formula  symmetry  theory  result  measured
tetragonal Cu$_{2}$MgSnS$_{4}$  I$\bar{4}$2m  r2SCAN  optical dielectric constant calculated with r2SCAN 7.74  -
orthorhombic Eu$_{4}$RhPt$_{3}$  Pmm2  r2SCAN  ΔH$_{f}$ -0.9 eV atom⁻¹  -
cubic BaBiO$_{3}$  Fm$\bar{3}$m  r²SCANh  V/N 17 Å3/atom  volume 16.90 Å³/atom (diffraction)
CrHf2CN2  C2/m  r2SCAN  net magnetic moment μ 0.3 μB/atom  -
tetragonal FeB  I4$_{1}$/amd  r2SCAN  ρ 6.78 g/cm^3; E$_{compound}$ − E$_{competing}$ phases 8 meV per atom; crystal binding energy relative to isolated atoms 5.69 eV atom⁻¹; electronic density of states at the Fermi level N(E$_{F}$) 0.42 per eV per atom  FeB (orthorhombic, Pnma): density 6.73 g/cm³
tetragonal EuOs$_{4}$B$_{4}$  P4$_{2}$/nmc  PBE  ρ 14.52 g/cm^3; E$_{compound}$ − E$_{competing}$ phases 154 meV per atom; crystal binding energy relative to isolated atoms 6.89 eV atom⁻¹; electronic density of states at the Fermi level N(E$_{F}$) 1.00 per eV per atom  -
trigonal ScTiTa$_{2}$CN$_{3}$  P3m1  r2SCAN  net magnetic moment μ 0.0 μB/atom  -
LuB3O6  R3  r2SCAN  shear elastic modulus 85 GPa; Young modulus 221 GPa  -